First-principles data

PtSe2, two-dimensional (2D) nanosheet, two layers, parallel, Se over Pt
functional: PBE+D3(BJ)
unit cell dimension a: 3.707 Å
avg. NN distance rNN: 2.516 Å
vertical distance between the top and bottom atoms: 8.223 Å
center-to-center interlayer distance: 5.573 Å

MoSeTe, sheet, two layers, turned 180°, Te over Se
functional: PBE+D3(BJ)
bilayer binding energy: 0.374 J/m²

Sc2TaNbAuAg (space group Cm), 2 + 2 superlattice
functional: r2SCAN
remark: doubtful: it includes the strain energy of another functional's geometry
enthalpy of formation: -0.10 eV per atom

CoNiCu (space group P3m1)
functional: PBEsol
cell volume per atom: 10.7 Å^3/atom

Cu6GaSn (space group P-6m2), 1 + 1 superlattice
functional: r2SCAN
remark: doubtful: it includes the strain energy of another functional's geometry
enthalpy of formation: -0.01 eV per atom

wurtzite GaSb (space group P63mc)
functional: PBEsol
unit cell dimension a: 4.308 Å
cell parameter along the c axis: 7.095 Å
mass density: 5.577 g cm⁻³
avg. NN distance rNN: 2.643 Å
average distance from Ga to its 4 nearest neighbors: 2.646 Å
experiment: GaSb (zincblende, F-43m): density 5610 kg/m³ (298 K)

InS, two-dimensional (2D) nanosheet
functional: LDA
theoretical lowest direct band-gap energy E_dir: 1.830 eV

Fe4MnPtPd2 (space group Pmmm), 2 + 2 superlattice
functional: PBEsol
average distance from Mn to its 12 nearest neighbors: 2.577 Å

Hf2GeSiS2 (space group P-4m2)
functional: PET-OMat-S (machine-learned potential)
enthalpy of formation: -1.09 eV per atom

NaAgCl2 (space group P4/nmm), 2 + 2 superlattice
functional: PBEsol
enthalpy of formation: -1.12 eV per atom

CrPI, two-dimensional (2D) nanosheet
functional: rev-vdW-DF2
net spin moment: 0.67 μB/atom

ZrSnSe2S2 (space group Cmm2), 4 + 4 superlattice
functional: PET-OMat-S (machine-learned potential)
cell volume per atom: 25.7 Å^3/atom

BiSbSe2Te, two-dimensional (2D) nanosheet
functional: HSEsol
remark: doubtful
IP: 6.00 eV

Ta2W2Se7S (space group Cm), 1 + 1 superlattice
functional: LDA
remark: doubtful: it includes the strain energy of another functional's geometry
enthalpy of formation: -0.73 eV per atom

ordered ZnS0.75Se0.25 (space group Cm)
functional: PBE
cell volume per atom: 21.0 Å^3/atom

2H-AuAlO2
functional: SevenNet-0 (machine-learned potential)
enthalpy of formation: -1.91 eV per atom

BiSbSeTe2, two-dimensional (2D) nanosheet, two layers, parallel, Te over Sb
functional: r2SCAN+rVV10
theoretical band-gap energy: 0.68 eV

TaNbMo2S8 (space group Pm), 2 + 2 superlattice
functional: r2SCAN+D3(BJ)
mass density: 5.386 g cm⁻³
avg. NN distance rNN: 2.420 Å
unit cell dimension a: 5.657 Å
lattice parameter b: 3.261 Å
cell parameter along the c axis: 24.22 Å
angle between the a and c axes of the conventional cell: 94.49 degrees

In3GaAl2Sb3As3 (space group Pm), 2 + 2 superlattice
functional: PBEsol
cell volume per atom: 28.5 Å^3/atom

WMoSe2S2 (space group P-6m2), 2 + 2 superlattice
functional: rev-vdW-DF2
effective mass of electrons: 0.49 mₑ

GaBiSb2Se6 (space group P1), 1 + 1 superlattice
functional: PBE
cell volume per atom: 33.3 Å^3/atom

tetragonal GeO2
functional: PBEsol
enthalpy of formation: -1.79 eV per atom
experiment: formation enthalpy -580 kJ/mol (tetragonal, 298 K)

BaAs2 (space group P6/mmm)
functional: SevenNet-l3i5 (machine-learned potential)
cell volume per atom: 29.9 Å^3/atom
experiment: BaAs2 (Pc): volume 28.99 Å³/atom (diffraction)

Zr2CN (space group P-6m2), 2 + 2 superlattice
functional: PBEsol
theoretical band-gap energy: 0.00 eV

WTe2, sheet, two layers, turned 180°, Te over a hollow
functional: rev-vdW-DF2
unit cell dimension a: 3.537 Å
avg. NN distance rNN: 2.735 Å
vertical distance between the top and bottom atoms: 10.92 Å
center-to-center interlayer distance: 7.277 Å

Zn4TeSeS2 (space group P-4m2), 2 + 2 superlattice
functional: PBE
effective mass of electrons: 0.12 mₑ

TaSb2 (space group C2/m)
functional: PBEsol
average distance from Ta to its 9 nearest neighbors: 2.913 Å

ordered Sn0.75Si0.125Ge0.125 (space group P-4m2), 3 + 3 superlattice
functional: PBEsol
mass density: 5.410 g cm⁻³
avg. NN distance rNN: 2.694 Å
unit cell dimension a: 4.447 Å
cell parameter along the c axis: 37.85 Å
average distance from Si to its 4 nearest neighbors: 2.644 Å
average distance from Ge to its 4 nearest neighbors: 2.676 Å

InSbTe3, two-dimensional (2D) nanosheet, two layers, parallel, Te over Sb
functional: PBE+D3(BJ)
remark: doubtful
WF: 4.62 eV

BeFeNiSi (space group F-43m)
functional: RPBE
density of states within about 0.4 eV of the Fermi energy: 0.451 states/eV per atom

CoPtPdNi (space group Pmmm)
functional: EAM (force field)
cell volume per atom: 12.9 Å^3/atom

Cu3Se2 (space group P4mm)
functional: PET-OMat-S (machine-learned potential)
cell volume per atom: 17.0 Å^3/atom
experiment: Cu3Se2 (P-421m): volume 17.56 Å³/atom (diffraction)